compound	symmetry	case	theory	remark	calculated maximum bandgap in the neighbourhood of the Fermi energy [eV]	calculated ε(lowest unoccupied) − ε(highest occupied) [eV]	expt.
tetragonal Ba$_2$CaWO$_6$	I4/m	K dopant on a Ba site, 1 in 6	GGA-PBE	doubtful: the moment doesn't fit the electron count, so bands are partly filled on this k-mesh	2.863	0.000	undoped Ba2CaWO6 (I4/m): optical gap 3.6 eV (at room temperature, from the onset of optical absorption)